Simulation summary

With DFT (LDA), we obtain for rock-salt hafnium mononitride a density of states within about 0.4 eV of the Fermi energy of 0.295 states/eV per atom, a GH of 177.9 GPa, a Hill Young's modulus EH of 448.0 GPa, an elastic constant C11 of 688.6 GPa, an elastic constant C12 of 121.2 GPa and an elastic constant C44 of 128.9 GPa. In experiments on HfN (Fm-3m), the shear modulus is 202 GPa (cubic), the Young's modulus is 411 GPa (rock salt), the C11 is 679 GPa (rock salt), the C12 is 119 GPa (295 K, neutron scattering) and the C44 is 150 GPa (rock salt).
With DFT-r2SCAN, we obtain for V_Ti^{0} in alpha-titanium in P63/mmc (calculated in a cell of 36 atoms) a density of states within about 0.4 eV of the Fermi energy of 1.102 states/eV per atom.